Ni3In2Sb (space group Cmcm) was studied in r2SCAN, where its bulk modulus equals 117 GPa.
LiMg2AlS4 (space group Pmn21) was studied in r2SCAN, where its bulk modulus equals 52 GPa.
Within r2SCAN, Ba5O4 (space group I4/m) is found to have a bulk modulus of 50 GPa.
Within r2SCAN, the zirconium telluride Zr25Te48 (space group P3, trigonal) is found to have a bulk modulus of 28 GPa.
the Lu-Sc-Mg-Rh compound LuScMg4Rh4 (space group Cmmm, orthorhombic) was studied in r2SCAN, where its bulk modulus equals 89 GPa.
Within r2SCAN, Ti2Ta2Re2AgIn (space group Pmma, orthorhombic) is found to have a bulk modulus of 156 GPa.
Na3LiMg(SO4)3 (space group Ia-3, cubic) was studied in r2SCAN, where its bulk modulus equals 66 GPa.
Within r2SCAN, the Ir-Hf-In compound Ir2HfIn (space group I4/mmm, tetragonal) is found to have a bulk modulus of 220 GPa.
Cd4Te3S (space group R3m, rhombohedral) was studied in r2SCAN+rVV10, where its bulk modulus equals 46 GPa.
the ytterbium scandium tantalum oxide Yb2ScTaO6 (space group P-1, triclinic) was studied in r2SCAN, where its bulk modulus equals 152 GPa.
L21 Co2HfSi was studied in r2SCAN, where its bulk modulus equals 205 GPa.
Within r2SCAN, Pd5AgSe (space group P4/mmm) is found to have a bulk modulus of 147 GPa.
the Ti-Re compound Ti2Re (space group I4/mmm, tetragonal) was studied in r2SCAN, where its bulk modulus equals 166 GPa.
potassium metaantimonate (space group Pm-3m, cubic) was studied in r2SCAN+rVV10, where its bulk modulus equals 169 GPa.
Within r2SCAN, the Ti-Fe-Co compound Ti2FeCo5 (space group P4/mmm, tetragonal) is found to have a bulk modulus of 176 GPa.
Within r2SCAN, the nickel platinum boride Ni3Pt7B (space group Cmcm, orthorhombic) is found to have a bulk modulus of 223 GPa.
Within r2SCAN+U, LaVO4 (space group I41/a) is found to have a bulk modulus of 135 GPa. Measurements on LaVO4 (P21/c) find a bulk modulus of 106 GPa (equation of state).
Within r2SCAN+D4, Lu2S3 (space group R-3m) is found to have a bulk modulus of 33 GPa.
Within r2SCAN, the hafnium gallium carbide Hf3GaC2 (space group P-3m1, trigonal) is found to have a bulk modulus of 167 GPa.
PdHf8Ge4Te8 (space group R3m, rhombohedral) was studied in r2SCAN, where its bulk modulus equals 35 GPa.
Within r2SCAN+rVV10, Be6BPO4N4 (space group Pnma, orthorhombic) is found to have a bulk modulus of 247 GPa.
IrIn3 (space group Pnma) was studied in r2SCAN, where its bulk modulus equals 107 GPa.
B2 FeRh (space group Pm-3m) was studied in r2SCAN, where its bulk modulus equals 216 GPa.
Within r2SCAN+U, La4V3SiO16 (space group C2) is found to have a bulk modulus of 113 GPa.